Simulation summary

| crystal | space group | system | experimental value | method | theoretical energy gap [eV] |
|---|---|---|---|---|---|
| La2Rh3Ge | R-3m | -4.5% biaxial strain in the (0001) plane | - | vdW-DF3-opt2 | 0.00 |
| Ta4Nb4NiPd3 | I4mm | at 1.5 GPa | - | DFT-HSE06 | 0.00 |
| ordered Hg0.8Zn0.2S0.6Se0.4 | R3m | - | - | DFT-r2SCAN | 0.00 |
| AgGa2Si5 | C2/m | - | - | DFT-PBEsol | 0.00 |
| Al5Sb3Te3 | Pmm2 | - | - | AM05 | 0.80 |
| SrCl2 | Pnma | - | SrCl2 (Fm-3m): band gap = 7.5 eV (Cl K and L2) | DFT-r2SCAN | 6.10 |
| VCu2NaSe4 | P-42m | - | - | DFT-HSE06 | 1.66 |
| Mg2Hg4Se5S | Cm | - | - | GW (G₀W₀@r²SCAN) | 1.12 |
| Zn3S2Se | R3m | - | - | DFT-HSE06 | 2.75 |
| RhRu | Pmmn | - | - | HISS | 0.00 |
| Ga3CdIn2Zn2Sr2 | C2 | - | - | DFT-r2SCAN | 0.00 |
| ordered GaP0.25As0.75 | P-4m2 | constrained to the Al4PAs3 lattice | GaP0.25As0.75 (alloy, F-43m): band gap = 1.72 eV (film, photoluminescence) | DFT-HSE06 | 1.66 |
| CoLaP | I41md | (001) in-plane biaxial strain of -1.6% | - | DFT-r2SCAN | 0.00 |
| OsFrF6 | R-3m | (10-10)-plane biaxial strain: +2%, cell clamped out of plane | - | DFT-HSE06 | 3.74 |
| cubic double perovskite NbAlSr2O6 | - | - | - | r²SCAN+rVV10 | 3.50 |
| AgNCO | Cmcm | (100) in-plane biaxial strain of +2% | unstrained AgNCO (Cmcm): optical gap = 4.0 eV (optical) | r²SCAN+D3(BJ) | 2.20 |